When TlCsFBr [P4mm, tetragonal] is calculated with PBE, the electron effective mass is 0.46 m_e. We ran mBJ on PbSi2C3 [Imm2, orthorhombic] (+1.6% [010] uniaxial strain) and found that its electron effective mass is 0.33 m_e. We ran rev-vdW-DF2 on Pb2HfTiO6 [I4mm] (at 2.5 GPa) (remark: doubtful) and found that its electron effective mass is 0.84 m_e. When GaAl2AsSb2 [Imm2] is calculated with PBEsol+D3(BJ) (remark: doubtful), the electron effective mass is 0.15 m_e. We ran LDA on ordered YGaAl0.5In0.5N3 [P1, triclinic] (+0.75% [001] uniaxial strain) and found that its electron effective mass is 0.38 m_e. When ordered ZnS0.5Se0.5 [P3m1, trigonal] (biaxial ε∥ = +2%, (11-20) plane) is calculated with r2SCAN, the electron effective mass is 0.16 m_e. When an isolated sheet of ordered GeSe0.5Te0.5 (biaxial in-plane strain ε = +1%) is calculated with r2SCAN, the electron effective mass is 0.20 m_e. When cubic TiSrO3 is calculated with LDA, the electron effective mass is 0.51 m_e. In the lab, it shows an electron mass of 1.8 mₑ (roughly, a density-of-states mass, at light doping, below 9 K, from the electronic specific heat, on Nb-doped single crystals).